[vdW-DF-cx] MnFeNi4GaSi (space group #123), superlattice period 1 + 1: density of states within about 0.4 eV of the Fermi energy = 0.774 states/eV per atom, spin polarization around the Fermi energy = -38.64 %, largest local magnetic moment (spin contribution) = 3.154 Bohr magnetons
[HSE06 hybrid DFT] K2TaNbO6 (space group R3m), 1 + 1 superlattice (remark: doubtful: two programs disagree under PBEsol): R at 589 nm = 13.05 %, n(193 nm) = 2.035, extinction coefficient κ (λ = 193 nm) = 1.046; vs measured: KTa0.5Nb0.5O3 (alloy): refractive index = 2.275 (film, at 488 nm)
[HSE06 hybrid DFT] RbKCdO2 (space group #107): length of lattice vector a = 4.047 Å, lattice constant c = 14.39 Å, crystallographic density D_x = 3.788 g/cm^3, average nearest-neighbor distance = 2.282 Å, mean Rb–neighbor distance (5 nearest neighbors) = 2.876 Å
[DFT (PBEsol)] Zn3Ir3Co2 (space group #47), superlattice period 1 + 1: crystallographic density D_x = 14.39 g/cm^3, average nearest-neighbor distance = 2.598 Å, length of lattice vector a = 3.581 Å, unit-cell parameter b = 3.778 Å, lattice constant c = 7.595 Å, mean Ir–neighbor distance (12 nearest neighbors) = 2.633 Å
[r2SCAN meta-GGA] Zr8Rh2FeNi (space group #90), superlattice period 2 + 2: mean atomic volume = 19.2 A^3/atom
[vdW-DF-cx] SrCaIr2O6 (space group #12), superlattice period 2 + 2: total magnetic moment per atom = 0.05 μB per atom
[DFT (PBEsol)] CaCoAuSiGe (space group #115), superlattice period 2 + 2: enthalpy of formation = -0.45 eV per atom
[r2SCAN meta-GGA] Rb2KCu3AsP (space group R3m): m_e* = 0.48 m_e
[r2SCAN meta-GGA] LaAlTeSe (space group P1), 2 + 2 superlattice: hole effective mass (harmonic mean over directions) = 0.221 m_e, Hill-averaged shear modulus G_H = 34.82 GPa, VRH-averaged elastic modulus E = 86.21 GPa, VRH Poisson's ratio = 0.238, aggregate compressional wave velocity V_P = 4.234 km s⁻¹, transverse elastic wave velocity in the polycrystal = 2.483 km s⁻¹
[HSE06 hybrid DFT] Ge2HfZrO6 (space group #6), superlattice period 1 + 1: mean atomic volume = 14.1 A^3/atom
[r2SCAN meta-GGA] Lu6Al2CO (space group P4/mmm), 1 + 1 superlattice: mean atomic volume = 20.2 A^3/atom
[N12] BaSrGaNbO6 (space group #216), superlattice period 1 + 1: computed band gap = 3.41 eV
[DFT (PBEsol)] SrPt3C (space group #99): density of states within about 0.4 eV of the Fermi energy = 0.214 states/eV per atom, Hill-averaged shear modulus G_H = 56.77 GPa, VRH-averaged elastic modulus E = 153.0 GPa, elastic stiffness coefficient c11 = 219.1 GPa, elastic stiffness coefficient c12 = 159.0 GPa, elastic stiffness coefficient c13 = 125.5 GPa
[r2SCAN meta-GGA] BaNiSn (space group C2/m): mean atomic volume = 27.9 A^3/atom
[MACE-MPA-0 (machine-learned potential)] YAgO2 (space group #194): mean atomic volume = 17.2 A^3/atom
[RPA@r2SCAN] antifluorite Mg2C (remark: doubtful: it includes the strain energy of another functional's geometry): enthalpy of formation = 0.09 eV per atom
[DFT (PBEsol)] HfFe2Al (space group #225): computed band gap = 0.00 eV
[HSE06 hybrid DFT] L12 TiIr3: enthalpy of formation = -0.86 eV per atom
[HSE06 hybrid DFT] MgZnO2 (space group #156), superlattice period 1 + 1: Hill-averaged shear modulus G_H = 49.34 GPa, VRH-averaged elastic modulus E = 131.9 GPa, VRH Poisson's ratio = 0.337, aggregate compressional wave velocity V_P = 6.864 km s⁻¹, transverse elastic wave velocity in the polycrystal = 3.405 km s⁻¹, θ_D from elastic constants = 498.8 K
[r2SCAN meta-GGA] Ti2HfTaC2N2 (space group #8), superlattice period 1 + 1: enthalpy of formation = -1.39 eV per atom
[DFT-LDA] Zr2TaVN2 (space group #99): density of states within about 0.4 eV of the Fermi energy = 0.478 states/eV per atom
[MACE-MPA-0 (machine-learned potential)] β-CoAl: mean atomic volume = 11.6 A^3/atom
[DFT (PBEsol)] Nb2SnSiAs2 (space group #11), superlattice period 2 + 2: enthalpy of formation = -0.41 eV per atom
[HSE06 hybrid DFT] AgGaSe2 (space group #115): mean atomic volume = 25.1 A^3/atom; vs measured: AgGaSe2 (I-42d): volume = 24.26 Å³/atom (diffraction)
[DFT (PBEsol)] HfZrCSi (space group Pm): mean atomic volume = 15.2 A^3/atom
[PET-OMat-S (machine-learned potential)] HfRh2AsP (space group P3m1), 1 + 1 superlattice: compression modulus = 159 GPa
[mBEEF] Hf3Ti3Te4Se2 (space group #155), superlattice period 2 + 2 (remark: doubtful: it includes the strain energy of another functional's geometry): enthalpy of formation = -0.80 eV per atom
[MACE-MPA-0 (machine-learned potential)] Sr2Sb2O4BrCl (space group #2), superlattice period 2 + 2: enthalpy of formation = -2.19 eV per atom
[SG4] Nb2NiRu (space group #51), superlattice period 2 + 2: density of states within about 0.4 eV of the Fermi energy = 0.984 states/eV per atom
[LAK] TaSi2 (space group I4/mmm): density of states within about 0.4 eV of the Fermi energy = 0.252 states/eV per atom
[HSE06 hybrid DFT] BaS3 (space group #41): computed band gap = 2.24 eV; vs measured: BaS3 (P-421m): band gap = 2.6 eV (film, 295 K, optical transmission)
[PET-OMat-S (machine-learned potential)] chalcopyrite MgSiSb2: enthalpy of formation = -0.02 eV per atom